Calculated properties

Zr4AlN5 (space group R-3m, no. 166) / PBEsol / DOS within ~0.2 eV of E_F: 0.236 states/eV per atom
RaMn2Bi2 (space group I4/mmm, no. 139) / HSE06 (remark: not the ground state) / DOS within ~0.2 eV of E_F: 0.246 states/eV per atom / spin polarisation near the Fermi level: -26.16 % / highest spin moment of any atom: 4.408 μ_B
InAlS3 (space group P63/mmc, no. 194) / LDA / calculated smallest valence-to-conduction band gap at the same k-point: 1.044 eV
SrV2O4 (space group Cmcm), on the lattice of CaV2O4 / PBEsol / Θ_D (elastic): 728.4 K
Fe2Ni9As (space group P4/mmm, no. 123), 5 GPa / optPBE-vdW / cell volume per atom: 11.1 Å³ per atom
Sc2PdCu (space group P4/mmm, no. 123) / WC / E_f: -0.60 eV atom⁻¹
Hg2ZnTe3 (space group Immm), on the lattice of Cd2ZnTe3 / OFR2 / DOS within ~0.2 eV of E_F: 0.563 states/eV per atom
Ga2AlAs3 (space group Cm, no. 8) / PBEsol / direction-averaged hole mass m_h (harmonic mean): 0.118 m_e / VRH shear modulus G: 41.89 GPa / VRH-averaged elastic modulus E: 104.9 GPa / Hill-averaged Poisson ratio: 0.252 / empirically predicted hardness H_V: 6.325 GPa
SnO2 (space group Fd-3m) / PBEsol / Hill-averaged Poisson ratio: 0.245 / polycrystalline longitudinal elastic wave velocity v_l: 5.374 km s⁻¹ / speed of sound (shear waves, polycrystal): 3.122 km s⁻¹ / Θ_D (elastic): 418.8 K [observed: SnO2 (P42/mnm): Poisson's ratio = 0.29 (single crystal, Voigt-Reuss-Hill average of ultrasonic elastic constants), Debye temperature = 555 K (single crystal, from elastic constants, from ultrasonic elastic constants); SnO2 (cassiterite, P42/mnm): longitudinal speed of sound = 6.95 km/s (mean value for mineral), transverse speed of sound = 3.4 km/s (mean value for mineral)]
1T-Nb2CS2 (space group P-3m1, no. 164), 1 GPa / BEEF-vdW / DOS within ~0.2 eV of E_F: 0.306 states/eV per atom
Ni2Cr3O8 (space group Cmc21, no. 36) / r2SCAN / net magnetic moment μ: 0.15 μ_B/atom
MnIn12 (space group Im-3, no. 204), 3 GPa / PBEsol+DMFT / calculated band gap E_g: 0.00 eV
SmOBr (space group R-3m) / PBEsol / E_f: -2.72 eV atom⁻¹ [observed: SmOBr (P4/nmm): formation enthalpy = -941.3 kJ/mol (with estimated heat capacities, at 298 K, by Knudsen effusion)]
SnGeSeTe (space group R3m, no. 160) / rVV10 / E_f: -0.27 eV atom⁻¹
ZrFeCo4 (space group F-43m, no. 216) / PBEsol+DMFT / max. long-lived d moment (PM state): 2.634 μ_B / largest equal-time local magnetic moment of any d shell: 2.819 μ_B
Ni3ZnO7 (space group R-3, no. 148) / HSE06 / unit-cell edge length a: 7.345 angstrom / c-axis lattice parameter: 14.31 angstrom / density ρ: 5.266 g/cm3 / average nearest-neighbour interatomic distance: 1.841 angstrom / smallest first-neighbour distance of zinc: 1.951 angstrom / maximum first-shell bond length around zinc: 1.989 angstrom